First-principles data

crystal; symmetry; system; method; remark; calculated VBM–CBM gap [eV]; measured
CoBr2; -; sheet, +3% biaxial strain in its plane; DFT-HSE06; -; 3.4; -
monoclinic IrLi₂O₃; C2/m; +2% uniaxial deformation along [001]; HSE06@PBE; doubtful: the step to a band edge, which was taken from another method's bands, may not hold here; 1.7; -
In3Ga2AsSb4; R3m; -1.6% biaxial strain in the (0001) plane; DFT-PBEsol; -; 0.0; -
rhombohedral Li₂NbO₆Ta; R-3; +4.5% equibiaxial strain in (0001), other strain components zero; PBE0@PBE; -; 5.2; -
monoclinic ordered Cd₀.₂₅Zn₀.₇₅O; Cm; biaxially strained by +1% in the (100) plane; DFT-PBEsol; -; 0.3; Cd0.25Zn0.75O (alloy, P63mc): band gap 2.46 eV (film, near-band-edge luminescence)
W2Se3S; -; sheet, +2% biaxial strain in its plane; DFT-HSE06; -; 2.0; -
BN; -; free-standing 2D crystal; DFT-HSE06; -; 5.6; -
hexagonal YAlO3; P63/mmc; -; DFT (LDA); -; 3.8; -
tetragonal CuLi₃O₃; P4₂/mnm; biaxially strained by +3% in the (001) plane; r²SCAN+D3(BJ); -; 1.3; CuLi3O3 (phase not stated): band gap 0.88 eV (298 K, n-type)
tetragonal Br₅CoCs₃; I4/mcm; +2% equibiaxial strain in (001), other strain components zero; DFT-PBE; doubtful; 0.8; -
BaSr2Sn3O9; P4/mmm; -; DFT-PBE; -; 0.2; -
rhombohedral InKS₂; R-3m; +1.5% equibiaxial strain in (0001), other strain components zero; DFT-PBEsol; -; 1.8; -
rhombohedral ordered In₁.₅Ga₀.₅O₃; R3; biaxially strained by -2.4% in the (0001) plane; SCAN; -; 2.2; -
trigonal HfSSe₃Zr; P3m1; biaxially strained by +0.75% in the (0001) plane; DFT-HSE06; -; 1.0; -
orthorhombic ordered Zr₀.₁₂₅Ti₀.₈₇₅Si; Amm2; -; LDA (VWN); -; 0.0; -
trigonal NiPt; P3m1; treated as non-magnetic; revPBE; -; 0.0; Pt0.5Ni0.5 (alloy, disordered fcc, Fm-3m): band gap 0 eV (a metal, no gap)
tetragonal Al₄CoMnNi₄; P4mm; +3% equibiaxial strain in (001), other strain components zero; DFT (LDA); -; 0.0; -
C15 TaV₂; -; -; revPBE; -; 0.0; band gap 0 eV (C-15, a metal, no gap)
trigonal Al₂GaIn₃N₆; P3m1; biaxially strained by +2.4% in the (11-20) plane; vdW-DF-C09; -; 0.3; -
trigonal ordered Ga₀.₈₇₅Al₀.₁₂₅P; P3m1; -; DFT-PBE; -; 1.5; -
monoclinic CoFe₃Ni₈; P2/m; +0.75% uniaxial deformation along [001]; DFT-r2SCAN; -; 0.0; -
In2Ga3Al3N8; Pm; -; mBJ; -; 2.0; -
trigonal ordered ZnS₀.₅Se₀.₅; P3m1; -; DFT-PBEsol; -; 1.3; -
trigonal SSeTi; P3m1; keeping the SnSSe lattice; PBE+D3(BJ); -; 0.2; -
α-Ga₂O₃; -; +1.5% uniaxial deformation along [1-100]; DFT (LDA); -; 2.7; unstrained Ga2O3 (α, corundum, R-3c): band gap 5.1 eV
monoclinic CdO₃Sn; C2/m; -; PBE0@PBE; -; 2.9; CdO3Sn (Pnma): band gap 3.0 eV (powder)
wurtzite AlP; P6₃mc; biaxially strained by -3.6% in the (11-20) plane; PBE0@PBE; -; 2.6; unstrained AlP (F-43m): band gap 2.45 eV (300 K)
orthorhombic Hf₃MoN₄; Cmmm; -; SCAN; -; 0.0; -
orthorhombic GaIn₃NSb₃; Amm2; -; rSCAN; -; 0.0; -
trigonal GeSi₅; P3m1; +2.25% equibiaxial strain in (0001), other strain components zero; GW (G0W0@PBE); -; 0.9; -
KF; Fm-3m; +3.6% biaxial strain in the (111) plane; PBE0; -; 8.5; unstrained KF (Fm-3m): band gap 10.8 eV
demicheleite-(Cl) (BiSCl); Pnma; -; r²SCAN+D3(BJ); -; 2.2; band gap 1.89 eV (SbSI type)